{"compound": "K2Li2SnTe4", "space_group": "Fmm2", "method": "PBEsol", "remark": "doubtful", "mean electronic relative permittivity": 6.920, "long-wavelength refractive index (mean over directions)": 2.631}
{"compound": "Be4SeO7", "space_group": "R3, #146", "method": "AK13", "mean electronic relative permittivity": 3.811, "long-wavelength refractive index (mean over directions)": 1.952, "birefringence (extraordinary less ordinary index)": -0.019}
{"compound": "KO3I", "space_group": "P2_1/m, #11", "expt.": "KO3I (P1): refractive index 1.8329 (single crystal, at 589.3 nm, middle principal value)", "method": "PBEsol", "mean electronic relative permittivity": 3.277, "long-wavelength refractive index (mean over directions)": 1.810}
{"compound": "NaZnCdInS4", "space_group": "Cm, #8", "method": "PBEsol", "remark": "doubtful", "mean electronic relative permittivity": 5.643, "long-wavelength refractive index (mean over directions)": 2.376}
{"compound": "Cs2SnCl2I2", "space_group": "I4/mmm, #139", "method": "PBEsol", "remark": "doubtful", "mean electronic relative permittivity": 4.903, "long-wavelength refractive index (mean over directions)": 2.214}
{"compound": "TlHgInBr5Cl", "space_group": "P1", "method": "PBEsol", "mean electronic relative permittivity": 4.415, "long-wavelength refractive index (mean over directions)": 2.101}
{"compound": "CdInGaGeN4", "space_group": "I-4", "method": "PBEsol", "remark": "doubtful", "mean electronic relative permittivity": 7.991, "long-wavelength refractive index (mean over directions)": 2.827}
{"compound": "PbGe3O8", "space_group": "P2", "method": "PBEsol", "remark": "doubtful", "mean electronic relative permittivity": 6.007, "long-wavelength refractive index (mean over directions)": 2.451}